Computed values

Within TASK, GaSi₄As [P6₃mc] is found to have a calculated excess of the least direct gap over the band gap in TASK of 0.64 eV.

Within DFT-r2SCAN, Be₂MoC₂ [P6₃/mmc] is found to have a density of 5.68 g/cm³, an energy above competing phases of 4 meV/atom and a cohesive energy of 5.93 eV/atom.

Within DFT-r2SCAN, the (102) surface of PtNiS₂ [Pmmm] (no spin) is found to have a surface energy of 0.98 J/m2.

Within DFT-r2SCAN, Pt2AgZn [P4/mmm] is found to have a net magnetic moment of 0.00 μB/atom.

tantalum(V) oxide (Ta₂O₅) [C2] was studied in r2SCAN+rVV10, where its volume equals 10.9 Å³/atom. Experimentally, Ta2O5 (Pmmm) has a volume of 12.73 Å³/atom (diffraction).

zirconium sesquioxide (Zr₂O₃) [P4₂/nmc] was studied in DFT-r2SCAN, where its formation energy equals -3.39 eV/atom.

Within phonons alone in r2SCAN, at 300 K, Zr₂N [P4₂/mnm] (spin-orbit: if heavy) is found to have a phonon-limited resistivity at 300 K in r2SCAN, with any correction for spin-orbit coupling of 27.27 μΩ cm and a mean free path of electrons at 300 K in r2SCAN, with any correction for spin-orbit coupling of 5.8 nm.

Within r2SCAN+U, nickel metavanadate (NiV₂O₆) [P1̄] is found to have a shear modulus of 61 GPa and a Young's modulus of 154 GPa.

Within DFT-r2SCAN, AuRb₄Cs₅O [Cmcm] (remark: the magnetic order is undecided) is found to have a net magnetic moment of 0.02 μB/atom.

Within DFT-HSE06, Ru₂ThP₂ [P3₂21] is found to have a calculated band gap of 0.54 eV.

Within DFT-PBEsol, ScHS [P6̄m2] (carriers: holes, per-atom: 0.1) is found to have a superconducting temperature with 0.1 holes per atom of 13.5 K, a superconducting temperature by anisotropic theory with 0.1 holes per atom of 14.1 K, an electron-phonon coupling λ with 0.1 holes per atom of 0.72 and a logarithmic mean energy of the phonons that couple with 0.1 holes per atom of 33.2 meV.

silicon ditelluride (SiTe₂) [P2₁/c] was studied in G₀W₀@r2SCAN (with r2SCAN's spin-orbit coupling added), where its calculated least direct gap by G0W0 with spin-orbit coupling equals 1.80 eV and its calculated excess of the least direct gap over the band gap by G0W0 with spin-orbit coupling equals 0.00 eV.

Within DFT-r2SCAN, IrRhCa [Cmcm] is found to have a formation energy of -0.50 eV/atom.

The (001) surface of PtNiO₃ [C2/m] was studied in r2SCAN+U, where its ionization energy equals 4.88 eV.

Within r2SCAN+rVV10, Pb3Bi2Te6 [P3112] is found to have a bulk modulus of 33 GPa.

Zn₁₁Pt₆Sc₂ [R3̄m] was studied in DFT-r2SCAN, where its net magnetic moment equals 0.00 μB/atom.

Au3Sn2Ge3As6 [I-43m] was studied in DFT-r2SCAN, where its shear modulus equals 32 GPa and its Young's modulus equals 83 GPa.

Within DFT-r2SCAN, Ba2Zn5Ga3 [Amm2] is found to have a volume of 21.9 Å³/atom.

Within DFT-PBEsol, RuFe₄Si₅ [R3̄m] is found to have a volume of 10.7 Å³/atom.

Within DFT-r2SCAN, half-Heusler InLiSi is found to have a bulk modulus of 55 GPa.

Sc₄O₃N [Pm3̄m] (spin-orbit: if heavy) was studied in DFT-r2SCAN, where its logarithmic mean energy of the phonons that couple in r2SCAN, with any correction for spin-orbit coupling equals 35.4 meV, its London penetration depth without defects in r2SCAN, with any correction for spin-orbit coupling equals 38 nm, its coherence length without defects in r2SCAN, with any correction for spin-orbit coupling equals 139 nm, its spread of the superconducting gap over the Fermi surface in r2SCAN, with any correction for spin-orbit coupling equals 50 %, its product of λ and the phonons' mean square energy in r2SCAN, with any correction for spin-orbit coupling equals 861 meV² and its thermodynamic critical field at 0 K equals 48 mT.

HgCdP4 [Pc] was studied in TASK, where its calculated excess of the least direct gap over the band gap in TASK equals 0.13 eV.

CaDy14ZrSe6S18 [C2] was studied in DFT-HSE06 (remark: 4f levels left out), where its calculated least direct gap equals 1.38 eV.

Within r2SCAN, from the optical spectrum, anti-ThCr2Si2-type BiLa₂O₂ is found to have a plasma energy of the free electrons of 4.13 eV.

Within DFT-r2SCAN, Ti₂ON [R3̄m] is found to have a volume of 9.7 Å³/atom.

TaKSb₂O₆ [P3̄m1] was studied in DFT-r2SCAN, where its formation energy equals -2.02 eV/atom.

Within DFT-r2SCAN, Ti₄AlN₅ [I4/mmm] is found to have a resistivity at 300 K of a square wire 8 nm wide in r2SCAN of 26.7 μΩ cm.

Within r2SCAN+U, W₂NiO₆ [P4₂/mnm] is found to have a density of 8.72 g/cm³ and an energy above competing phases of 8 meV/atom.

IrPt₂O₆ [P4₂/mnm] was studied in DFT-r2SCAN, where its formation energy equals -0.70 eV/atom.

Within r2SCAN+rVV10, Au₂SbAsTe₂ [P2₁] is found to have a lattice thermal conductivity along a at 300 K by the Boltzmann equation in r2SCAN of 3.32 W/(m K), a lattice thermal conductivity along b at 300 K by the Boltzmann equation in r2SCAN of 4.51 W/(m K), a lattice thermal conductivity along c at 300 K by the Boltzmann equation in r2SCAN of 0.51 W/(m K), a free path beyond which half of the heat is carried at 300 K by the Boltzmann equation in r2SCAN of 39.5 nm, a mean lattice thermal conductivity with one isotope of each element at 300 K by the Boltzmann equation in r2SCAN of 2.80 W/(m K) and a share of the heat-carrying phonons' scattering that is by four-phonon collisions at 300 K by the Boltzmann equation in r2SCAN of 13.0 %.

The (101) surface of BeAu₂ [Pnnm] was studied in DFT-r2SCAN, where its surface energy equals 0.81 J/m2.

Within r2SCAN+rVV10, RbKPdP2 [Cmc21] is found to have a bulk modulus of 47 GPa.